Computed values

crystal & space group & case & functional & result & observed \\
\hline
orthorhombic MoP$_{2}$ & Cmc2$_{1}$ & (100) plane strained biaxially by +1% & HSE06 & density of states within about 0.2 eV of the Fermi level 0.108 states/eV per atom; energy relative to the unstrained cell 3.815 meV/atom; mean in-plane stress, positive in tension 4.318 GPa & - \\
orthorhombic RuCuO$_{3}$ & Pmmm & - & r2SCAN & density of states within about 0.2 eV of the Fermi level 0.526 states/eV per atom & - \\
hexagonal YZr$_{2}$Al$_{6}$ & P6/mmm & - & PBEsol & density of states within about 0.2 eV of the Fermi level 0.346 states/eV per atom; shear modulus (Hill average) 75.99 GPa; Young's modulus (Hill average) 182.7 GPa; elastic constant C11 205.5 GPa; elastic constant C12 52.98 GPa; elastic constant C13 61.69 GPa & - \\
tetragonal BaAgAl$_{3}$ & I4mm & - & r2SCAN & density of states within about 0.2 eV of the Fermi level 0.424 states/eV per atom; Drude plasma energy (mean over directions) 5.050 eV; Drude plasma energy (in the basal plane) 5.393 eV; resistivity times mean free path, ρλ (mean over directions) 14.39 10⁻¹⁶ Ω m²; resistivity times mean free path, ρλ (in the basal plane) 12.29 10⁻¹⁶ Ω m²; resistivity times mean free path, ρλ (along c) 21.90 10⁻¹⁶ Ω m² & - \\
rhombohedral ZnPbPAs & R3m & - & r2SCAN & density of states within about 0.2 eV of the Fermi level 0.059 states/eV per atom & - \\
NiZnSi & P42/mmc & - & HSE06 & density of states within about 0.2 eV of the Fermi level 0.378 states/eV per atom & - \\
cubic Li$_{2}$PtSn & F$\bar{4}$3m & - & PBEsol & density of states within about 0.2 eV of the Fermi level 0.330 states/eV per atom; mean Fermi velocity 9.603 10⁵ m/s; Drude plasma energy (mean over directions) 7.224 eV; resistivity times mean free path, ρλ (mean over directions) 9.241 10⁻¹⁶ Ω m² & - \\
SrCaBr2 & R-3m & - & LDA (VWN) & density of states within about 0.2 eV of the Fermi level 0.618 states/eV per atom; mean Fermi velocity 3.465 10⁵ m/s & - \\
monoclinic WTaGe$_{2}$Si$_{2}$ & Cm & - & optB88-vdW & density of states within about 0.2 eV of the Fermi level 0.253 states/eV per atom & - \\
tetragonal Ti$_{2}$Ag$_{2}$Cu$_{2}$InAl & P$\bar{4}$m2 & - & BEEF-vdW & density of states within about 0.2 eV of the Fermi level 0.567 states/eV per atom & - \\
orthorhombic MoPt$_{2}$ & Immm & (100) plane strained biaxially by -1.6% & HISS & density of states within about 0.2 eV of the Fermi level 0.443 states/eV per atom; mean Fermi velocity 6.955 10⁵ m/s; energy relative to the unstrained cell 15.17 meV/atom; mean in-plane stress, positive in tension -10.41 GPa & - \\
orthorhombic Ta$_{2}$FeCoPt$_{4}$ & Cmmm & - & HSE06 & density of states within about 0.2 eV of the Fermi level 0.212 states/eV per atom; spin polarisation near the Fermi level -25.46 %; largest spin moment on one atom 2.899 μB & - \\
rhombohedral AlB$_{3}$N$_{3}$As & R3m & - & LDA & density of states within about 0.2 eV of the Fermi level 0.106 states/eV per atom & - \\
CoPd3 & P4/mmm & +2% biaxial strain in the (001) plane & HSE06 & density of states within about 0.2 eV of the Fermi level 0.421 states/eV per atom; spin polarisation near the Fermi level -52.68 %; largest spin moment on one atom 2.488 μB; mean in-plane stress, positive in tension 1.014 GPa & unstrained CoPd3 (alloy, Fm-3m): ordered moment 2 μB (for Co, neutron diffuse scattering) \\
tetragonal LaAu$_{2}$Zn$_{2}$ & I4/mmm & - & r²SCAN-L & density of states within about 0.2 eV of the Fermi level 0.592 states/eV per atom & - \\
C40 TaGe$_{2}$ & - & external pressure of 5 GPa & HSE06 & density of states within about 0.2 eV of the Fermi level 0.305 states/eV per atom & - \\
tetragonal TiIr$_{2}$Au & P4/mmm & - & WC & density of states within about 0.2 eV of the Fermi level 0.691 states/eV per atom; mean Fermi velocity 3.528 10⁵ m/s & - \\
VMoS4 & Amm2 & - & LDA & density of states within about 0.2 eV of the Fermi level 0.524 states/eV per atom & - \\
orthorhombic MoCo$_{2}$ & Immm & - & AM05+SOC & density of states within about 0.2 eV of the Fermi level 1.374 states/eV per atom; largest spin moment on one atom 0.650 μB; largest orbital moment on one atom, in size 0.050 μB & - \\
tetragonal NbRh & P4/mmm & - & MS2 & density of states within about 0.2 eV of the Fermi level 0.812 states/eV per atom; mean Fermi velocity 6.218 10⁵ m/s & - \\
tetragonal YHfInAl & P4mm & - & PBEsol & density of states within about 0.2 eV of the Fermi level 0.905 states/eV per atom; shear modulus (Hill average) 46.07 GPa; Young's modulus (Hill average) 117.1 GPa; elastic constant C11 125.8 GPa; elastic constant C12 52.36 GPa; elastic constant C13 71.72 GPa & - \\
orthorhombic BaAlIn$_{2}$Ge & Imm2 & - & r2SCAN & density of states within about 0.2 eV of the Fermi level 0.290 states/eV per atom; Drude plasma energy (mean over directions) 4.160 eV; resistivity times mean free path, ρλ (mean over directions) 25.10 10⁻¹⁶ Ω m² & - \\
orthorhombic AgCuAl$_{2}$ & Cmme & - & HSE06 & density of states within about 0.2 eV of the Fermi level 0.235 states/eV per atom & - \\
hexagonal WN & P6$_{3}$mc & - & TPSS & density of states within about 0.2 eV of the Fermi level 0.694 states/eV per atom; mean Fermi velocity 3.902 10⁵ m/s; energy relative to the Cm structure 336.4 meV/atom & - \\
rhombohedral ordered Sn$_{2.5}$Si$_{1.5}$C & R3m & - & optB88-vdW & density of states within about 0.2 eV of the Fermi level 0.312 states/eV per atom & - \\
ScRhPt2 & P4/mmm & - & PBEsol+SOC & density of states within about 0.2 eV of the Fermi level 0.838 states/eV per atom & - \\
tetragonal VRu & P4/mmm & - & PBEsol & density of states within about 0.2 eV of the Fermi level 1.595 states/eV per atom; mean Fermi velocity 3.052 10⁵ m/s & - \\
rhombohedral Ni$_{2}$Ag$_{3}$ & R$\bar{3}$m & - & LDA & density of states within about 0.2 eV of the Fermi level 0.889 states/eV per atom; spin polarisation near the Fermi level -35.89 % & - \\
rhombohedral HgBe$_{3}$S$_{2}$Te$_{2}$ & R3m & - & r²SCAN+rVV10 & density of states within about 0.2 eV of the Fermi level 0.191 states/eV per atom & - \\
monoclinic ordered NbGe$_{0.75}$Sn$_{0.25}$ & Pm & - & PBEsol & density of states within about 0.2 eV of the Fermi level 0.637 states/eV per atom & - \\
L21 TiRu$_{2}$Ge & - & shear strain of +1.8% between the [110] and [001] directions & optB88-vdW & density of states within about 0.2 eV of the Fermi level 0.064 states/eV per atom; energy relative to the unstrained cell 1.486 meV/atom; shear stress 1.883 GPa & - \\
hexagonal TiPdGe & P$\bar{6}$m2 & - & LDA & density of states within about 0.2 eV of the Fermi level 0.598 states/eV per atom; mean Fermi velocity 3.283 10⁵ m/s; Drude plasma energy (mean over directions) 3.611 eV; Drude plasma energy (in the basal plane) 2.548 eV; Drude plasma energy (along c) 5.112 eV; resistivity times mean free path, ρλ (mean over directions) 16.26 10⁻¹⁶ Ω m² & - \\